(C6H4O2)(C6I2F4) (P-1): calculated and measured properties

Volume
- calculated, r²SCAN+D3(BJ): 13.75 Å³/atom
- calculated, PET-MAD-S 1.6+D3(BJ) (machine-learned potential): 13.86 Å³/atom
- calculated, rVV10: 13.54 Å³/atom
- calculated, r²SCAN+rVV10: 13.38 Å³/atom
- expt.: 14.75 Å³/atom (296 K, diffraction)